CoO(OH) [Pmn21]; r2SCAN+rVV10; volume 6.8 Å³/atom; vs lab value: CoO(OH) (P63/mmc): volume 7.77 Å³/atom (diffraction)
La7B (lanthanum boride) [Pmm2, orthorhombic]; DFT (r2SCAN); volume 34.8 Å³/atom
Ti-Mo-Sn compound Ti2MoSn [Cmcm, orthorhombic]; DFT (r2SCAN); net magnetic moment 0.00 μB/atom
NaBeSb (sodium beryllium antimonide) [P2_13, cubic]; DFT (r2SCAN); volume 23.9 Å³/atom; vs lab value: NaBeSb (P63/mmc): volume 23.10 Å³/atom (diffraction)
L12 ZrIr3 [Pm-3m, cubic]; a learned potential, Reuss's bound at 300 K, on a structure that the potential relaxed and DFT didn't; Reuss bulk modulus at 300 K by a learned potential 282.1 GPa
MgV2B6 (magnesium vanadium boride) [P6_3/mmc, hexagonal], (30-34) slab; DFT (PBEsol); work function 4.53 eV
o′-phosphorus pentoxide [Pnma, orthorhombic]; r2SCAN+rVV10; formation energy -2.13 eV/atom; vs lab value: P4O10 (hexagonal, R3c): formation enthalpy -2984 kJ/mol (single crystal, 298.15 K, relative to white phosphorus)
GaRuO3 [P2/c]; DFT (r2SCAN); density 7.19 g/cm³; energy above competing phases 110 meV/atom; cohesive energy 5.00 eV/atom
Nb-Ga compound Nb5Ga3 [I4/mcm, tetragonal], double counting: fixed, bands: pbesol, kelvin: 600; PBEsol+DMFT at 600 K with a fixed double counting, paramagnetic; paramagnet's gap by DMFT 0.0 eV; mass enhancement by DMFT 1.10; electronic heat capacity coefficient γ by DMFT, per formula unit 12.5 mJ/(mol K²); paramagnet's largest lasting local moment along one axis by DMFT 0.10 μB; largest instantaneous local moment along one axis by DMFT 1.74 μB; vs lab value: Nb5Ga3 (tetragonal, I4/mcm): band gap 0 eV (a metal, no gap)
MgNb [C2/m]; DFT (r2SCAN); volume 19.9 Å³/atom
Li-Ti-Fe-Ga compound LiTiFeGa [F-43m, cubic]; DFT (r2SCAN); net magnetic moment 0.33 μB/atom
Bi3GaTe6 (bismuth gallium telluride) [C2/m, monoclinic]; r2SCAN+rVV10; density 7.03 g/cm³; energy above competing phases 13 meV/atom; cohesive energy 2.85 eV/atom
Nd3Tb3CrBiTe [P-6], (11-20) surface; DFT (PBEsol); surface energy 0.88 J/m2
Nb-V-In-Sn compound Nb2V4InSn [Pmmn, orthorhombic], (011) slab; DFT (r2SCAN); work function 4.43 eV
Sr8ON4 [F-43m, cubic]; r2SCAN+rVV10; formation energy -1.02 eV/atom
Mo2Mn3Ge (molybdenum manganese germanide) [P6_3/mmc, hexagonal], double counting: fixed, bands: r2scan, kelvin: 600; r2SCAN+DMFT at 600 K with a fixed double counting, paramagnetic; paramagnet's gap by DMFT 0.0 eV; paramagnet's largest lasting local moment along one axis by DMFT 1.20 μB; largest instantaneous local moment along one axis by DMFT 2.27 μB
Mg3MoO6 (magnesium molybdenum oxide) [R3, rhombohedral]; hybrid DFT (HSE06); calculated least direct gap 4.02 eV; calculated band gap with spin-orbit coupling 3.83 eV
NaCaAgHgAs2 [P2_1/m, monoclinic]; DFT (PBEsol); net magnetic moment 0.00 μB/atom
scandium aluminate perovskite; derived from the RPA on formation and cohesion (on r2SCAN's orbitals); formation energy per O atom by the RPA -6.04 eV
SrFe2O5 (strontium iron oxide) [C2/c, monoclinic]; r2SCAN+U; largest atomic moment 3.24 μB; magnetisation 0.00 T; lead of parallel spins over the best other order -16 meV per magnetic atom
ScNi2Si3 [I4/mmm]; DFT (r2SCAN); shear modulus 84 GPa; Young's modulus 212 GPa
MnRu4AlB2 (manganese ruthenium aluminum boride) [R-3m, rhombohedral]; DFT (r2SCAN); density 8.80 g/cm³; energy above competing phases 188 meV/atom; cohesive energy 5.78 eV/atom; states at Fermi level 0.71 per eV per atom
CoAlBO4 [Pnma, orthorhombic], double counting: following, bands: pbesol, kelvin: 600; PBEsol+DMFT at 600 K, paramagnetic; paramagnet's largest lasting local moment along one axis by DMFT 2.89 μB; largest instantaneous local moment along one axis by DMFT 2.91 μB
RhVS4 [P2/m]; r2SCAN+rVV10; formation energy -0.79 eV/atom
In5Al7O18 (indium aluminum oxide) [Cm, monoclinic]; hybrid DFT (HSE06); calculated least direct gap 4.60 eV; density 5.13 g/cm³; energy above competing phases 48 meV/atom
Sr3Fe4O9 (strontium iron oxide) [Im-3, cubic]; r2SCAN+U; largest atomic moment 3.99 μB; magnetisation 0.11 T; lead of parallel spins over the best other order -266 meV per magnetic atom
ScGaSb2 (scandium gallium antimonide) [P-6m2, hexagonal]; r2SCAN+rVV10; volume 26.1 Å³/atom
HgWI6 (mercury tungsten iodide) [P4_2/mcm, tetragonal]; r2SCAN+rVV10; largest atomic moment 1.41 μB; magnetisation 0.00 T; lead of parallel spins over the best other order -43 meV per magnetic atom
TiSiH [Cmcm]; DFT (r2SCAN); volume 10.3 Å³/atom
rubidium fluoride [I4_1/amd, tetragonal]; r2SCAN+rVV10; volume 21.5 Å³/atom; vs lab value: RbF (Fm-3m): volume 22.43 Å³/atom (diffraction)
V7Tc7Ni3Al4B14 [Amm2, orthorhombic]; DFT (r2SCAN); bulk modulus 265 GPa
Dy2MnSi (dysprosium manganese silicide) [Pmma, orthorhombic]; DFT (r2SCAN); volume 22.7 Å³/atom